Computed values

Calculations on gamma-MoC (P-6m2) with r²SCAN yield a volume of 10.3 Å³/atom.

With vdW-DF-cx, we obtain for PbAuO₂ (P1̄) a volume of 16.8 Å³/atom.

Calculations on Cu2MgO3 (Pmmn) with r²SCAN+rVV10 yield a volume of 9.8 Å³/atom. In experiments on Cu2MgO3 (Pmmn), the volume is 9.94 Å³/atom (diffraction).

Calculations on CaCd3O4 (I4/mmm) with r²SCAN+rVV10 yield a volume of 13.0 Å³/atom.

Calculations on Ag₂SiSe₃ (Cmc2₁) with r²SCAN yield a volume of 24.7 Å³/atom.

With r²SCAN, we obtain for BaAg2F4 (I41/a) a volume of 17.6 Å³/atom.

With HSE06, we obtain for Ba3MgTa2O9 (P63/mmc) a volume of 14.3 Å³/atom. As measured, Ba3MgTa2O9 (P-3m1) has a volume of 13.65 Å³/atom (diffraction).

Calculations on ScZr₂In (I4/mmm) with GGA-PBEsol yield a volume of 21.6 Å³/atom.

Calculations on La5Al2 (C2/c) with r²SCAN yield a volume of 31.5 Å³/atom.

With r²SCAN, we obtain for SrGa₂As₂ (P2/m) a volume of 24.4 Å³/atom.

Calculations on double perovskite La₂MgGeO₆ with HSE06 yield a volume of 11.7 Å³/atom.

Calculations on Fe₇Ga₆ (R3̄m) with r²SCAN yield a volume of 13.4 Å³/atom.